Calculated properties

GaAlS3 (space group P-3m1), no spin
functional: r2SCAN+rVV10
volume per atom: 19.9 Å3/atom

Ac₄Al₃CrO₁₂ (space group Im-3m, no. 229)
functional: r²SCAN
volume per atom: 11.7 Å3/atom

Rb₂SnTe₄ (space group P-1, no. 2)
functional: r2SCAN+rVV10
volume per atom: 41.9 Å3/atom

CsMg₄Al₈P₃Te₁₂ (space group I-4, no. 82)
functional: r²SCAN
volume per atom: 30.7 Å3/atom

CsBiMoO₅ (space group P2/c, no. 13)
functional: r²SCAN
volume per atom: 20.7 Å3/atom

Ni₄Hg₂Ga₃ (space group I4/mmm, no. 139)
functional: r²SCAN
volume per atom: 13.8 Å3/atom

Rb₄Y₁₁ScHf₈O₃₆ (space group R-3m, no. 166)
functional: r2SCAN+rVV10
volume per atom: 14.0 Å3/atom

TmLu₃Al₈ (space group R3m, no. 160)
functional: PBEsol
volume per atom: 18.9 Å3/atom

ErNiGe3 (space group Cmmm)
functional: r²SCAN
volume per atom: 17.5 Å3/atom

Ba₂YBiO₆ (space group R-3, no. 148)
functional: PBEsol
volume per atom: 15.6 Å3/atom
experimental value: Ba2YBiO6 (Fm-3m): volume 15.73 Å³/atom (diffraction)

Hf₂HgBBi₂ (space group C2/m, no. 12)
functional: PBEsol
volume per atom: 23.3 Å3/atom

NiFe2AsTe2 (space group Pm)
functional: r²SCAN
volume per atom: 22.1 Å3/atom

CeSc₂In₉(BO₃)₁₂ (space group P312, no. 149)
functional: r²SCAN
volume per atom: 10.7 Å3/atom

ZrSe₂ (space group P6₃/mmc, no. 194)
functional: HSE06
volume per atom: 27.4 Å3/atom

MgSc₂Si₂O₈ (space group P2₁/c, no. 14)
functional: r²SCAN
volume per atom: 11.7 Å3/atom

1T-GeTe₂ (space group P-3m1, no. 164)
functional: r2SCAN+rVV10
volume per atom: 28.4 Å3/atom

Zr₃Ta₈C₇ (space group P-3m1, no. 164)
functional: PBEsol
volume per atom: 13.3 Å3/atom

CaNdIn2As3 (space group P3m1)
functional: r²SCAN
volume per atom: 27.3 Å3/atom

K₄₀Cu₇AsO₁₆Se₈ (space group P1, no. 1)
functional: HSEsol
volume per atom: 26.8 Å3/atom

Pt₁₀Au₃Hg₂B₂ (space group P31m, no. 157)
functional: LDA
volume per atom: 14.8 Å3/atom

Cu₁₅Sb₄BSe₂₀ (space group I-4, no. 82)
functional: r²SCAN
volume per atom: 21.7 Å3/atom

Th₄Ge₃Bi (space group Cmcm, no. 63)
functional: r2SCAN+rVV10
volume per atom: 27.6 Å3/atom

LiAl5As4TeSe (space group Pmc21)
functional: r2SCAN+rVV10
volume per atom: 23.8 Å3/atom

Li₂Ca₉Sn₃O₄ (space group Cmmm, no. 65)
functional: r2SCAN+rVV10
volume per atom: 20.8 Å3/atom

Ba₂Mg₂Sb₂Te (space group R-3m, no. 166)
functional: r2SCAN+rVV10
volume per atom: 35.2 Å3/atom

MgV₄O₈ (space group Imm2, no. 44)
functional: HSE06
volume per atom: 11.2 Å3/atom

Mn₅Ga₃Ge₂ (space group Cmcm, no. 63)
functional: r²SCAN
volume per atom: 15.3 Å3/atom

NiHf₂S₄ (space group C2/m, no. 12)
functional: r²SCAN
volume per atom: 18.9 Å3/atom

Ga₂Al₅Te₁₀ (space group R3, no. 146)
functional: r2SCAN+rVV10
volume per atom: 31.9 Å3/atom

MgAl₂As₂ (space group P6₃/mmc, no. 194)
functional: r²SCAN
volume per atom: 21.4 Å3/atom

LiIrPd₃Zn₃ (space group R-3m, no. 166)
functional: r²SCAN
volume per atom: 13.5 Å3/atom

La3VO7 (space group P63)
functional: r²SCAN
volume per atom: 15.0 Å3/atom